Calculations on Fe$_{\mathrm{i}}$ migration in C (carbon) (Fd-3m) (path: the lowest for long-range travel, charge 0) with DFT-PBEsol (remark: a rival form or path lies close; the same calculation in r2SCAN missed its lab check) yield a minimum eigenvalue of ΔP$_{ij}$ = P$_{ij}$(saddle) − ⟨P$_{ij}$(ground state)⟩, averaged over orientations, P being the elastic dipole tensor (positive for expansion) of -21.6 eV, a middle eigenvalue of ΔP = P$_{saddle}$ − ⟨P$_{ground}$ state⟩, with ⟨ ⟩ the average over orientations (positive for lattice expansion) of 17.4 eV and a largest principal value of the saddle-point elastic dipole tensor relative to the orientationally averaged ground-state dipole tensor (positive for lattice expansion) of 17.4 eV.
Calculations on polar o-Hf$_{0.5}$Zr$_{0.5}$O$_{2}$ with 6.25% of the cations replaced by Si (clamped to the polar phase's (001) plane at 0% biaxial strain, in its own lowest orientation, one quasi-random Hf15Zr15Si2O64 cell) with r2SCAN+rVV10 yield an average Bader charge of Si of 3.30 e, an average Bader charge of Hf of 2.73 e, an average Bader charge of Zr of 2.69 e and an average Bader charge of O of -1.37 e.
With RPBE on r2SCAN geometries, we obtain for the O primary knock-on atom (PKA) in MgO (magnesium oxide) (Fm-3m) (bonded to 6 Mg, 184-atom cell at 0 K, kicked about 3° off [110], 44° from pointing at a bonded neighbour, on a line that passes 0.2 Å from the O atom 3.0 Å ahead, one trajectory after a recoil of 20.6 eV) (remark: not checked against measurements) a stored energy of the relaxed damage of 9.80 eV.
Calculations on the gas-phase reaction TaCl4(NEtMe) → TaCl4(NHMe) + C2H4 with ωB97M(2)//PBE0-D3(BJ) (remark: not checked against measurements) yield a reaction enthalpy at 298 K of 89.8 kJ mol⁻¹.
With r2SCAN ΔSCF on HSE06 geometries, we obtain for a Si atom (bonded to 3 O at 1.69 to 1.78 Å; 1.5 Å from the defect's centre; 2.1 Å into the amorphous SiO2 from the interface) at an O vacancy (charge -1; spin moment 1 μB; 3.1 Å into the amorphous SiO2 from the interface) in a stack of amorphous HfO$_{2}$/amorphous SiO$_{2}$ heterostructure (remark: atoms' shifts narrowly missed their lab check; one small model of the interface; the mean of any spin-split line; the frozen core made Si's shifts 12% too large in test molecules; not converged with the cell's size) a Si 2p BE shift vs. the same atom without the defect of -2.57 eV.
With dielectric-dependent range-separated hybrid r2SCAN, we obtain for freestanding 2H-WSe$_{2}$ (monolayer, 4% biaxial tensile strain) with one Se interstitial inside the sheet an equilibrium charge state at midgap of 0.00 e, a highest accessible stable charge state q of 1 e and a smallest stable q (signed) of -1 e.
Calculations on CH$_{3}$CHCH$_{2}$(a) → CH$_{3}$CHCH(a) + H(a) on the Co(0001) facet with harmonic transition-state theory on optB88-vdW//rev-vdW-DF2 (remark: the same calculation in rev-vdW-DF2 missed its lab check on barriers) yield a log₁₀ of the forward rate constant k$_{f}$ (s⁻¹) at 200 °C of 8.6, a log₁₀ of the forward rate constant k$_{f}$ (s⁻¹) at 300 °C of 9.5, a log₁₀ of the forward rate constant k$_{f}$ (s⁻¹) at 400 °C of 10.1, a common logarithm of the rate constant of the back reaction in s⁻¹ per site, at 300 °C and unit coverages of 8.7 and a log10 of the probability of reaction per surface impingement from the gas at 300 °C of 0.0.
Calculations on LaPd$_{2}$Al$_{3}$ (P6/mmm) (r2SCAN structure) with r2SCAN with spin–orbit coupling + Boltzmann transport with a constant mean free path (remark: the same calculation in r2SCAN missed its lab check) yield a n$_{H}$(295 K) from the magnitude of the mean Hall coefficient of 9.63 ×10²² cm⁻³ and a carrier Hall mobility normalised to a mean free path of 1 nm at 295 K of 0.539 cm2/V·s.
With PBE0-D3(BJ)//ωB97X-D3(BJ), we obtain for the gas-phase dissociative electron attachment e⁻ + GeMe(OMe)2 → GeMe(OMe) + OCH3⁻ (remark: not checked against measurements) a thermodynamic threshold energy at 0 K of 0.70 eV.
With hybrid DFT (HSE06), we obtain for H_O in low-density a-InGaZnO$_{4}$ (4.75 g/cm³) (mean over 3 sites with 2 In + 1 Zn around the site, Fermi level at the conduction band minimum, against ½O2 and ½H2) (remark: a learned potential made the glass; not checked against measurements; some of its traps are shallow in r2SCAN, and may ionise in a larger cell) a formation energy in charge state -1 of 3.26 eV.
When ZnBr2 (I41/acd) is measured, the volume is 29.42 Å³/atom (diffraction). With rev-vdW-DF2, we obtain for ZnBr2 (I41/acd) a volume of 29.6 Å^3/atom.
Calculations on the dissociation of MoO(NH$_{3}$)Cl$_{2}$* into MoOCl$_{2}$* and NH$_{3}$* on Mo/N-terminated β-Mo$_{2}$N(001) with rev-vdW-DF2 (remark: this method puts whole depositions too far uphill; the program warned about an electronic state) yield a reaction energy with each species adsorbed separately of -0.03 eV.
Calculations on the gas-phase dissociative ionization e⁻ + SnCl3(NMe2) → SnCl3 + NMe2⁺ + 2 e⁻ with B2GP-PLYP-D3(BJ)//ωB97X-D3(BJ) (remark: not checked against measurements; a ground state's spin is unsure; the ion is taken intact, though it has a lower isomer) yield a thermodynamic threshold energy at 0 K of 11.34 eV.
With transition-state theory on optB88-vdW//r2SCAN+rVV10, we obtain for HfCl4 adsorbed on a full inhibitor layer of hexafluoroacetylacetone (enol) (bound by Hhfac → C5HO2F6* + ½ H2; 2.5 per nm²), less one molecule per cell, on pristine Ru(0001) (1.57 nm² cell, gas at 10 Pa) (remark: not checked against measurements; with estimated vibrations) a log10 of the equilibrium fractional coverage by the intact molecule at 250 °C, ignoring reactions of 0.0.
Calculations on a pair of neutral Si and In atoms in vacuum (lowest electronic state found, spin-unrestricted) with scalar-relativistic r2SCAN yield a S² expectation value at an internuclear distance of 1.2 Å of 0.76, a S² expectation value at an internuclear distance of 1.3 Å of 0.76, a S² expectation value at an internuclear distance of 1.4 Å of 0.76, a S² expectation value at an internuclear distance of 1.5 Å of 0.76, a S² expectation value at an internuclear distance of 1.6 Å of 0.76 and a S² expectation value at an internuclear distance of 1.8 Å of 0.76.
With optB88-vdW//rev-vdW-DF2, we obtain for C2H2 adsorbed on Mo(110) precovered with 10.7 O per nm² (1.12 nm² cell) (remark: the same calculation in rev-vdW-DF2 missed its lab check on clean surfaces; the layer has a lower arrangement that the search missed) an adsorption energy E$_{ads}$ (negative = bound) of -3.27 eV and a ΔΔE_ads vs. clean surface (positive = weaker binding) of 0.71 eV.
Calculations on the H-loss channel forming GeCl⁻ in DEA to gaseous GeHCl with CCSD(T)//ωB97X-D3(BJ) (remark: not checked against measurements) yield a thermodynamic threshold energy at 0 K of 1.50 eV.
Calculations on Ni diffusing by the vacancy mechanism in TaN (tantalum nitride) (P-6m2) (on N's site, paired with a vacancy of N, rich limits set by the pure elements or spontaneous vacancies, ignoring other compounds) with optB86b-vdW on r2SCAN geometries (remark: the same calculation in r2SCAN missed its lab check; may not be converged with the cell's size; diffusion in real samples may be far faster) yield a Q with thermal equilibrium vacancies (Ta-rich limit) of 4.33 eV and a Q with thermal equilibrium vacancies (N-rich limit) of 7.00 eV.
Calculations on Ga-Gd co-doped wurtzite AlN with 12.5% Ga and 12.5% Gd on the cation sites (stress-free, one quasi-random Al36Ga6Gd6N48 cell) with DFT (LDA) (remark: the same calculation in r2SCAN+rVV10 missed its lab check) yield a piezoelectric coupling coefficient k$_{t}$^2 of 8.1 %.
With hybrid DFT (HSE06), we obtain for the V$_{\mathrm{Si}}$–F$_{\mathrm{i}}$ complex in silicon-I (charge -1, spin 1, about C3v symmetry, nucleus: Si with 4 Si at 2.36 to 2.37 Å, 2.36 Å from the atom with the most spin, mean of 6 alike) (remark: rough, as it's sensitive to the k-mesh; the isotropic part lacks core polarization) a ²⁹Si isotropic hf coupling (A$_{xx}$ + A$_{yy}$ + A$_{zz}$)/3 of -5.23 MHz and an anisotropic ²⁹Si hyperfine constant b (A∥ = a + 2b) of -1.67 MHz.
With CCSD(T)//ωB97X-D3(BJ), we obtain for the gas-phase EI fragmentation pathway PbOF + e⁻ → PbF + O⁺ + 2e⁻ (remark: not checked against measurements) a thermodynamic threshold energy at 0 K of 16.18 eV.
With PBE0-D3(BJ)//ωB97X-D3(BJ), we obtain for the gas-phase dissociative electron attachment e⁻ + B(vinyl)Cl2 → BCl2⁻ + C2H3 (remark: not checked against measurements) a thermodynamic threshold energy at 0 K of 3.69 eV.
With RPBE//rev-vdW-DF2, we obtain for dissociation of adsorbed CH$_{3}$CH(CH$_{3}$)NCHCH$_{3}$ into CH$_{3}$CH(CH$_{3}$)NCCH$_{3}$* and H* on Al-terminated θ-CuAl$_{2}$(001) (remark: not checked against measurements) a reaction energy with each species adsorbed separately of 0.62 eV.
Calculations on the gas-phase EI fragmentation pathway YHCl$_{2}$ + e⁻ → YCl$_{2}$ + H⁺ + 2e⁻ with ωB97M-V//ωB97X-D3(BJ) (remark: not checked against measurements) yield a thermodynamic threshold energy at 0 K of 16.53 eV.
With rev-vdW-DF2 with HSE06 band edges, we obtain for the point defect N$_{\mathrm{O}}$ in alpha-tellurium dioxide (with the pure elements as reservoirs) (remark: not checked against measurements) an E$_{form}$ (E$_{F}$ at midgap) of 3.66 eV and a thermodynamically stable charge state at E$_{F}$ = E$_{VBM}$ + E$_{g}$/2 of -1 e.
With transition-state theory on optB88-vdW//r2SCAN+rVV10, we obtain for the reaction Ru(tmm)(CO)3 → Ru(tmm)(CO)2* + CO (Ru(tmm)(CO)3 = tricarbonyl(trimethylenemethane)ruthenium) at a full inhibitor layer of butylphosphonic acid (bound by BuPO3H2 + OH* → PC4H10O3* + H2O; 3.4 per nm²) on amorphous SiO$_{2}$ with 4.1 OH/nm² (1.45 nm² cell, gas at 10 Pa) (remark: not checked against measurements; from a constrained structure, not a true saddle; one patch of a glass that a learned potential made; the final products' energy is unknown; the slab has a lower form; with estimated vibrations) a log10 of net reaction events per site per second at 150 °C, disregarding competing reactions of -35.8, a log10 of net reaction events per site per second at 250 °C, disregarding competing reactions of -29.3 and a log10 of net reaction events per site per second at 350 °C, disregarding competing reactions of -24.9.
With transition-state theory on HSE06-D3(BJ)//r2SCAN+rVV10, we obtain for the reaction butanal → butanal* (bound by its C and its O) on hydroxylated monoclinic ZrO2(-111), with 4.5 bridging OH per nm² (1.33 nm² cell, gas at 10 Pa) (remark: r2SCAN+rVV10 missed its lab check on sticking probabilities; includes a rearrangement of the surface; with estimated vibrations) a log10(k/s⁻¹) from the adsorbed state at 250 °C of 10.7.
With optB88-vdW//rev-vdW-DF2, we obtain for the reaction NH$_{3}$* + I* → NH$_{2}$* + HI* on the Ni/Si-terminated NiSi(111) surface (remark: the same calculation in rev-vdW-DF2 missed its lab check) an activation energy E$_{a}$ (reference: reactants adsorbed separately) of 1.43 eV.
Calculations on Ti(NMe2)4 adsorbed on bare InP(110) (coverage 0.68 per nm², intact) with HSE06-D3//r2SCAN+rVV10 (remark: the same calculation in r2SCAN+rVV10 missed its lab check) yield an adsorption energy (negative if bound) of -1.76 eV.
Calculations on CH$_{3}$C(O)NCH$_{2}$(a) → CH$_{3}$C(O)NCH(a) + H(a) on the Rh(111) facet with harmonic transition-state theory on rev-vdW-DF2 (remark: this method missed its lab check on barriers) yield a log₁₀ of the forward rate constant k$_{f}$ (s⁻¹) at 200 °C of 6.9, a log₁₀ of the forward rate constant k$_{f}$ (s⁻¹) at 300 °C of 8.0, a log₁₀ of the forward rate constant k$_{f}$ (s⁻¹) at 400 °C of 8.8, a common logarithm of the rate constant of the back reaction in s⁻¹ per site, at 300 °C and unit coverages of 7.5 and a log10 of the probability of reaction per surface impingement from the gas at 300 °C of 0.0.
Calculations on Mo4/Ti(0001) (lowest form found, unreacted with the surface) with RPBE (remark: the same calculation in r2SCAN+rVV10 missed its lab check; rests on an intact structure that is metastable against reacting with the surface; the slab's magnetism may be an artefact) yield an E$_{b}$ = [n E$_{adatom}$/slab − E$_{cluster}$/slab − (n − 1) E$_{slab}$]/n of 0.63 eV, a dissociation energy for loss of one atom as an isolated adatom of 0.99 eV, an E$_{form}$ per atom (vs. bulk metal) of 0.83 eV, an E$_{b}$ = (E$_{slab}$ + n E$_{atom}$ − E$_{cluster}$/slab)/n of 4.82 eV and a fragmentation energy into adsorbed clusters of 2 and 2 atoms of 0.98 eV.
With hybrid DFT (HSE06), we obtain for Cl adatom defect on a suspended 1T-HfSe$_{2}$ monolayer (remark: a shallow level, mostly set by the cell's size; depends on the cell's size; one charge is never the lowest in HSE06 (negative U); such values missed their lab check) a (0/-) charge transition level above the VBM of 0.22 eV, a (0/-) charge transition level below the CBM of 1.14 eV and an ε(0/-1) vs. vacuum of -5.92 eV.